Simulation summary

| Formula | Symmetry | lab value | Method | Result |
|---|---|---|---|---|
| Ga3BP4 | I-42m | - | GGA-PBEsol | electron effective mass 0.31 m_0 |
| SnSe | P-6m2 | SnSe (alpha-SnSe, GeS type, orthorhombic Pnma): bulk modulus 31.1 GPa (synchrotron powder XRD in DAC) | r²SCAN | bulk modulus B0 46 GPa |